DFT results

tetragonal tungstic oxide (P4/nmm), -4.5% biaxial strain in the (110) plane
functional: HSE06@PBE
calculated direct band gap: 2.250 eV
experimental value: unstrained WO3 (P21/c): smallest direct gap = 3.5 eV (direct optical gap, photoelectrochemical)

Al1 Cu2 In1 O4 (P-3m1), on the lattice of Cu2GaAlO4
functional: GW (G₀W₀@PBE)
calculated direct band gap: 2.753 eV

Al1 As1 In1 P1 (R3m), -2% biaxial strain in the (10-10) plane
functional: HSE06@PBE
calculated direct band gap: 1.552 eV

Cd1 Ga1 In1 O4 (R3m), on the lattice of InGaZnO4
functional: LDA
calculated direct band gap: 0.818 eV

MgCdGe2O6 (R3), at 6 GPa
functional: PBE0@PBE
calculated direct band gap: 5.281 eV

ordered Ga$_{0.75}$Al$_{0.25}$P (Amm2), +1.5% biaxial strain in the (001) plane, other dimensions held
functional: PBE0@PBE
calculated direct band gap: 2.857 eV

ScAlN2 (P3m1), at 12 GPa
functional: HSE03
calculated direct band gap: 4.448 eV

Ba2 Nb1 O6 Sc1 (Amm2)
functional: PBE
calculated direct band gap: 1.863 eV

tetragonal barium titanium oxide
functional: PBEsol
calculated direct band gap: 2.196 eV
experimental value: smallest direct gap = 3.13 eV (tetragonal, single crystal, 298 K, from k^2 extrapolation, optical absorption edge)

silver diphosphide (AgP$_{2}$) (P2$_{1}$/c), +2% biaxial strain in the (001) plane
functional: HSE06@PBE
calculated direct band gap: 1.211 eV

Ag1 Al2 Cu1 Se4 (I-4)
functional: HSE06
calculated direct band gap: 2.194 eV

BaSrTi2O6 (P4/mmm), +1% uniaxial strain along [001], other dimensions held
functional: PBEsol
calculated direct band gap: 2.023 eV
experimental value: BaSrTi2O6 (alloy, Pm-3m): smallest direct gap = 3.96 eV (film, optical transmittance)